According to DFT-PBEsol, Al$_{2}$MgO$_{4}$ spinel (space group Fd$\bar{3}$m) (ε_[001] = -3%, uniaxial) has a volume of 9.4 Å3/atom. In the lab, unstrained Al2MgO4 (Fd-3m) shows a volume of 9.42 Å³/atom (diffraction).

According to DFT-PBEsol, hexagonal ORb (space group P6$_{3}$/mmc) has a volume of 20.4 Å3/atom.

At the MEAM (force field) level, Ca (space group Im-3m) shows a volume of 43.0 Å3/atom. Experiment gives Ca (Fm-3m) a volume of 43.93 Å³/atom (298 K, diffraction).

At the PET-MAD-S 1.6 (machine-learned potential) level, cubic MgO (space group Fm$\bar{3}$m) (pressure: 3 GPa) shows a volume of 9.1 Å3/atom. Measurements on MgO (Fm-3m) at ambient pressure find a volume of 9.35 Å³/atom (300 K, diffraction).

At the PET-OMAD-S (machine-learned potential) level, rutile-type F$_{2}$Pd (space group P4$_{2}$/mnm) shows a volume of 13.4 Å3/atom. Measurements on it find a volume of 13.87 Å³/atom (diffraction).

At the PET-MAD-S 1.6 (machine-learned potential) level, rock-salt NZr shows a volume of 12.2 Å3/atom. As measured, NZr (Fm-3m) has a volume of 11.99 Å³/atom (diffraction).

According to DFT (LDA), CaPd2P2 (space group I4/mmm) has a volume of 15.9 Å3/atom.

At the DFT (LDA) level, akimotoite (MgSiO3) (space group R-3) shows a volume of 8.6 Å3/atom. In experiments on it, the volume is 8.75 Å³/atom (diffraction).